Task: estimate the r2SCAN meta-GGA result for CuAlTeSe (Cc).
Answer: mean coefficient of linear thermal expansion at 1300 K 10.7 ×10⁻⁶ K⁻¹

Task: estimate the r2SCAN meta-GGA result for Ti2GeSi3 (C2221).
Answer: mean coefficient of linear thermal expansion at 1000 K 11.8 ×10⁻⁶ K⁻¹ and mean coefficient of linear thermal expansion at 1300 K 12.0 ×10⁻⁶ K⁻¹

Q: What does r2SCAN meta-GGA give for D019 Mn3Sn?
A: The mean coefficient of linear thermal expansion at 100 K is 11.5 ×10⁻⁶ K⁻¹, the mean coefficient of linear thermal expansion at 200 K is 15.5 ×10⁻⁶ K⁻¹, the mean coefficient of linear thermal expansion at room temperature is 16.5 ×10⁻⁶ K⁻¹, the mean coefficient of linear thermal expansion at 400 K is 16.8 ×10⁻⁶ K⁻¹, the mean coefficient of linear thermal expansion at 500 K is 17.0 ×10⁻⁶ K⁻¹ and the mean coefficient of linear thermal expansion at 700 K is 17.1 ×10⁻⁶ K⁻¹.

Task: estimate the r2SCAN meta-GGA result for RuIn3 (P42/mnm).
Answer: mean coefficient of linear thermal expansion at 100 K 5.7 ×10⁻⁶ K⁻¹, mean coefficient of linear thermal expansion at 200 K 7.6 ×10⁻⁶ K⁻¹, mean coefficient of linear thermal expansion at room temperature 8.1 ×10⁻⁶ K⁻¹, mean coefficient of linear thermal expansion at 400 K 8.3 ×10⁻⁶ K⁻¹, mean coefficient of linear thermal expansion at 500 K 8.4 ×10⁻⁶ K⁻¹ and mean coefficient of linear thermal expansion at 700 K 8.5 ×10⁻⁶ K⁻¹

Task: estimate the r2SCAN meta-GGA result for As4 Hg1 Mg1 Si2 (I-4).
Answer: mean coefficient of linear thermal expansion at 1000 K 7.0 ×10⁻⁶ K⁻¹ and mean coefficient of linear thermal expansion at 1300 K 7.0 ×10⁻⁶ K⁻¹

Task: estimate the r2SCAN meta-GGA result for Nb5N6 (niobium nitride) (P6_3/mcm).
Answer: mean coefficient of linear thermal expansion at 100 K 2.6 ×10⁻⁶ K⁻¹, mean coefficient of linear thermal expansion at 200 K 4.8 ×10⁻⁶ K⁻¹, mean coefficient of linear thermal expansion at room temperature 6.1 ×10⁻⁶ K⁻¹, mean coefficient of linear thermal expansion at 400 K 6.8 ×10⁻⁶ K⁻¹, mean coefficient of linear thermal expansion at 500 K 7.2 ×10⁻⁶ K⁻¹ and mean coefficient of linear thermal expansion at 700 K 7.7 ×10⁻⁶ K⁻¹

Q: What does r2SCAN meta-GGA give for SrCu2O3 (strontium copper oxide) (Cmmm)?
A: The mean coefficient of linear thermal expansion at 100 K is 5.8 ×10⁻⁶ K⁻¹, the mean coefficient of linear thermal expansion at 200 K is 9.9 ×10⁻⁶ K⁻¹, the mean coefficient of linear thermal expansion at room temperature is 11.5 ×10⁻⁶ K⁻¹, the mean coefficient of linear thermal expansion at 400 K is 12.3 ×10⁻⁶ K⁻¹, the mean coefficient of linear thermal expansion at 500 K is 12.7 ×10⁻⁶ K⁻¹ and the mean coefficient of linear thermal expansion at 700 K is 13.0 ×10⁻⁶ K⁻¹.

Task: estimate the r2SCAN meta-GGA result for Ba3V2O8 (barium vanadium oxide) (R-3m).
Answer: mean coefficient of linear thermal expansion at 100 K 11.7 ×10⁻⁶ K⁻¹, mean coefficient of linear thermal expansion at 200 K 14.4 ×10⁻⁶ K⁻¹, mean coefficient of linear thermal expansion at room temperature 15.4 ×10⁻⁶ K⁻¹, mean coefficient of linear thermal expansion at 400 K 15.9 ×10⁻⁶ K⁻¹, mean coefficient of linear thermal expansion at 500 K 16.2 ×10⁻⁶ K⁻¹ and mean coefficient of linear thermal expansion at 700 K 16.5 ×10⁻⁶ K⁻¹

Q: What does r2SCAN meta-GGA give for rocksalt TiC?
A: The mean coefficient of linear thermal expansion at 100 K is 1.4 ×10⁻⁶ K⁻¹, the mean coefficient of linear thermal expansion at 200 K is 4.2 ×10⁻⁶ K⁻¹, the mean coefficient of linear thermal expansion at room temperature is 5.9 ×10⁻⁶ K⁻¹, the mean coefficient of linear thermal expansion at 400 K is 6.8 ×10⁻⁶ K⁻¹, the mean coefficient of linear thermal expansion at 500 K is 7.3 ×10⁻⁶ K⁻¹ and the mean coefficient of linear thermal expansion at 700 K is 7.8 ×10⁻⁶ K⁻¹.
Measurements on TiC (Fm-3m) find a linear thermal expansion coefficient of 7.7 10⁻⁶/K (NaCl type, 298 to 1273 K).

Task: estimate the r2SCAN meta-GGA result for La4 Mn1 O1 Se6 (P6_3mc).
Answer: mean coefficient of linear thermal expansion at 100 K 11.3 ×10⁻⁶ K⁻¹, mean coefficient of linear thermal expansion at 200 K 13.5 ×10⁻⁶ K⁻¹, mean coefficient of linear thermal expansion at room temperature 14.1 ×10⁻⁶ K⁻¹, mean coefficient of linear thermal expansion at 400 K 14.3 ×10⁻⁶ K⁻¹, mean coefficient of linear thermal expansion at 500 K 14.4 ×10⁻⁶ K⁻¹ and mean coefficient of linear thermal expansion at 700 K 14.5 ×10⁻⁶ K⁻¹

Q: What does r2SCAN meta-GGA give for monoclinic Gd2MoO6?
A: The mean coefficient of linear thermal expansion at 1000 K is 11.3 ×10⁻⁶ K⁻¹ and the mean coefficient of linear thermal expansion at 1300 K is 11.3 ×10⁻⁶ K⁻¹.

Q: What does r2SCAN meta-GGA give for Ca2Ru2O7 (calcium ruthenium oxide) (Fd-3m)?
A: The mean coefficient of linear thermal expansion at 1000 K is 9.1 ×10⁻⁶ K⁻¹ and the mean coefficient of linear thermal expansion at 1300 K is 9.2 ×10⁻⁶ K⁻¹.

Task: estimate the r2SCAN meta-GGA result for YWB4 (yttrium tungsten boride) (Pbam).
Answer: mean coefficient of linear thermal expansion at 1000 K 7.3 ×10⁻⁶ K⁻¹ and mean coefficient of linear thermal expansion at 1300 K 7.4 ×10⁻⁶ K⁻¹

Q: What does r2SCAN meta-GGA give for cubic BaSnO3 (Pm-3m)?
A: The mean coefficient of linear thermal expansion at 1000 K is 10.7 ×10⁻⁶ K⁻¹ and the mean coefficient of linear thermal expansion at 1300 K is 10.8 ×10⁻⁶ K⁻¹.

Q: What does r2SCAN meta-GGA give for Ga3AlO6 (gallium aluminum oxide) (R-3)?
A: The mean coefficient of linear thermal expansion at 200 K is 4.8 ×10⁻⁶ K⁻¹, the mean coefficient of linear thermal expansion at room temperature is 6.6 ×10⁻⁶ K⁻¹, the mean coefficient of linear thermal expansion at 400 K is 7.6 ×10⁻⁶ K⁻¹, the mean coefficient of linear thermal expansion at 500 K is 8.1 ×10⁻⁶ K⁻¹, the mean coefficient of linear thermal expansion at 700 K is 8.6 ×10⁻⁶ K⁻¹ and the mean coefficient of linear thermal expansion at 1000 K is 8.9 ×10⁻⁶ K⁻¹.

Q: What does r2SCAN meta-GGA give for GaAl7O12 (gallium aluminum oxide) (R-3)?
A: The mean coefficient of linear thermal expansion at 1000 K is 8.5 ×10⁻⁶ K⁻¹ and the mean coefficient of linear thermal expansion at 1300 K is 8.6 ×10⁻⁶ K⁻¹.

Q: What does r2SCAN+rVV10 give for 1T-SnSe2 (P-3m1)?
A: The mean coefficient of linear thermal expansion at 100 K is 8.7 ×10⁻⁶ K⁻¹, the mean coefficient of linear thermal expansion at 200 K is 10.6 ×10⁻⁶ K⁻¹, the mean coefficient of linear thermal expansion at room temperature is 11.0 ×10⁻⁶ K⁻¹, the mean coefficient of linear thermal expansion at 400 K is 11.2 ×10⁻⁶ K⁻¹, the mean coefficient of linear thermal expansion at 500 K is 11.2 ×10⁻⁶ K⁻¹ and the mean coefficient of linear thermal expansion at 700 K is 11.3 ×10⁻⁶ K⁻¹.

Q: What does r2SCAN+rVV10 give for AlSb (F-43m)?
A: The mean coefficient of linear thermal expansion at 100 K is 0.8 ×10⁻⁶ K⁻¹, the mean coefficient of linear thermal expansion at 200 K is 3.4 ×10⁻⁶ K⁻¹, the mean coefficient of linear thermal expansion at room temperature is 4.3 ×10⁻⁶ K⁻¹, the mean coefficient of linear thermal expansion at 400 K is 4.7 ×10⁻⁶ K⁻¹, the mean coefficient of linear thermal expansion at 500 K is 4.9 ×10⁻⁶ K⁻¹ and the mean coefficient of linear thermal expansion at 700 K is 5.0 ×10⁻⁶ K⁻¹.
Experiment gives AlSb (F-43m) a linear thermal expansion coefficient of 4.2 10⁻⁶/K (sphalerite, 300 K).

Task: estimate the r2SCAN meta-GGA result for cristobalite-type BAsO4.
Answer: mean coefficient of linear thermal expansion at 1000 K 8.3 ×10⁻⁶ K⁻¹ and mean coefficient of linear thermal expansion at 1300 K 8.5 ×10⁻⁶ K⁻¹

Q: What does r2SCAN meta-GGA give for Pt (Fm-3m)?
A: The mean coefficient of linear thermal expansion at 100 K is 7.9 ×10⁻⁶ K⁻¹, the mean coefficient of linear thermal expansion at 200 K is 9.4 ×10⁻⁶ K⁻¹, the mean coefficient of linear thermal expansion at room temperature is 9.8 ×10⁻⁶ K⁻¹, the mean coefficient of linear thermal expansion at 400 K is 10.0 ×10⁻⁶ K⁻¹, the mean coefficient of linear thermal expansion at 500 K is 10.1 ×10⁻⁶ K⁻¹ and the mean coefficient of linear thermal expansion at 700 K is 10.3 ×10⁻⁶ K⁻¹.
In experiments on it, the linear thermal expansion coefficient is 9 10⁻⁶/K (fcc, 293 K).

Task: estimate the r2SCAN meta-GGA result for Ir3Ge7 (iridium germanide) (Im-3m).
Answer: mean coefficient of linear thermal expansion at 1000 K 10.4 ×10⁻⁶ K⁻¹ and mean coefficient of linear thermal expansion at 1300 K 10.6 ×10⁻⁶ K⁻¹

Task: estimate the r2SCAN meta-GGA result for layered hexagonal MgMoN2.
Answer: mean coefficient of linear thermal expansion at 1000 K 7.8 ×10⁻⁶ K⁻¹ and mean coefficient of linear thermal expansion at 1300 K 8.0 ×10⁻⁶ K⁻¹

Task: estimate the r2SCAN meta-GGA result for HfGe (hafnium germanide) (Fm-3m).
Answer: mean coefficient of linear thermal expansion at 1000 K 8.1 ×10⁻⁶ K⁻¹ and mean coefficient of linear thermal expansion at 1300 K 8.1 ×10⁻⁶ K⁻¹

Task: estimate the r2SCAN meta-GGA result for Ba3Lu4O9 (barium lutetium oxide) (R3).
Answer: mean coefficient of linear thermal expansion at 100 K 5.5 ×10⁻⁶ K⁻¹, mean coefficient of linear thermal expansion at 200 K 8.0 ×10⁻⁶ K⁻¹, mean coefficient of linear thermal expansion at room temperature 9.1 ×10⁻⁶ K⁻¹, mean coefficient of linear thermal expansion at 400 K 9.7 ×10⁻⁶ K⁻¹, mean coefficient of linear thermal expansion at 500 K 10.0 ×10⁻⁶ K⁻¹ and mean coefficient of linear thermal expansion at 700 K 10.2 ×10⁻⁶ K⁻¹

Q: What does r2SCAN meta-GGA give for VS (Cmcm)?
A: The mean coefficient of linear thermal expansion at 100 K is 4.2 ×10⁻⁶ K⁻¹, the mean coefficient of linear thermal expansion at 200 K is 8.6 ×10⁻⁶ K⁻¹, the mean coefficient of linear thermal expansion at room temperature is 10.1 ×10⁻⁶ K⁻¹, the mean coefficient of linear thermal expansion at 400 K is 10.7 ×10⁻⁶ K⁻¹, the mean coefficient of linear thermal expansion at 500 K is 11.0 ×10⁻⁶ K⁻¹ and the mean coefficient of linear thermal expansion at 700 K is 11.3 ×10⁻⁶ K⁻¹.

Task: estimate the r2SCAN meta-GGA result for wolframite-type GaTaO4 (P2/c).
Answer: mean coefficient of linear thermal expansion at 100 K 1.6 ×10⁻⁶ K⁻¹, mean coefficient of linear thermal expansion at 200 K 3.7 ×10⁻⁶ K⁻¹, mean coefficient of linear thermal expansion at room temperature 5.0 ×10⁻⁶ K⁻¹, mean coefficient of linear thermal expansion at 400 K 5.8 ×10⁻⁶ K⁻¹, mean coefficient of linear thermal expansion at 500 K 6.2 ×10⁻⁶ K⁻¹ and mean coefficient of linear thermal expansion at 700 K 6.6 ×10⁻⁶ K⁻¹

Q: What does r2SCAN+rVV10 give for InGa7Sb8 (indium gallium antimonide) (F-43m)?
A: The mean coefficient of linear thermal expansion at 1000 K is 7.2 ×10⁻⁶ K⁻¹ and the mean coefficient of linear thermal expansion at 1300 K is 7.3 ×10⁻⁶ K⁻¹.

Task: estimate the r2SCAN+rVV10 result for 2H-MoSe2.
Answer: mean coefficient of linear thermal expansion at 100 K 5.5 ×10⁻⁶ K⁻¹, mean coefficient of linear thermal expansion at 200 K 7.5 ×10⁻⁶ K⁻¹, mean coefficient of linear thermal expansion at room temperature 8.0 ×10⁻⁶ K⁻¹, mean coefficient of linear thermal expansion at 400 K 8.2 ×10⁻⁶ K⁻¹, mean coefficient of linear thermal expansion at 500 K 8.4 ×10⁻⁶ K⁻¹ and mean coefficient of linear thermal expansion at 700 K 8.5 ×10⁻⁶ K⁻¹
Experiment gives it a linear thermal expansion coefficient of 7.2 10⁻⁶/K (in the basal plane, 293 to 1073 K, X-ray diffraction).

Task: estimate the r2SCAN meta-GGA result for La3Pt4Zn4 intermetallic (Immm).
Answer: mean coefficient of linear thermal expansion at 100 K 10.7 ×10⁻⁶ K⁻¹, mean coefficient of linear thermal expansion at 200 K 12.6 ×10⁻⁶ K⁻¹, mean coefficient of linear thermal expansion at room temperature 13.0 ×10⁻⁶ K⁻¹, mean coefficient of linear thermal expansion at 400 K 13.2 ×10⁻⁶ K⁻¹, mean coefficient of linear thermal expansion at 500 K 13.3 ×10⁻⁶ K⁻¹ and mean coefficient of linear thermal expansion at 700 K 13.3 ×10⁻⁶ K⁻¹

Q: What does r2SCAN meta-GGA give for ZnGaAlO4 (zinc gallium aluminum oxide) (Imma)?
A: The mean coefficient of linear thermal expansion at 1000 K is 8.6 ×10⁻⁶ K⁻¹ and the mean coefficient of linear thermal expansion at 1300 K is 8.8 ×10⁻⁶ K⁻¹.

Q: What does r2SCAN meta-GGA give for Ag2 Al1 B1 Se4 (I-4)?
A: The mean coefficient of linear thermal expansion at 100 K is 4.0 ×10⁻⁶ K⁻¹, the mean coefficient of linear thermal expansion at 200 K is 6.6 ×10⁻⁶ K⁻¹, the mean coefficient of linear thermal expansion at room temperature is 7.7 ×10⁻⁶ K⁻¹, the mean coefficient of linear thermal expansion at 400 K is 8.2 ×10⁻⁶ K⁻¹, the mean coefficient of linear thermal expansion at 500 K is 8.4 ×10⁻⁶ K⁻¹ and the mean coefficient of linear thermal expansion at 700 K is 8.6 ×10⁻⁶ K⁻¹.

Q: What does r2SCAN meta-GGA give for Ga3AlN4 (gallium aluminum nitride) (Pm)?
A: The mean coefficient of linear thermal expansion at 100 K is 0.6 ×10⁻⁶ K⁻¹, the mean coefficient of linear thermal expansion at 200 K is 2.2 ×10⁻⁶ K⁻¹, the mean coefficient of linear thermal expansion at room temperature is 3.6 ×10⁻⁶ K⁻¹, the mean coefficient of linear thermal expansion at 400 K is 4.5 ×10⁻⁶ K⁻¹, the mean coefficient of linear thermal expansion at 500 K is 5.0 ×10⁻⁶ K⁻¹ and the mean coefficient of linear thermal expansion at 700 K is 5.5 ×10⁻⁶ K⁻¹.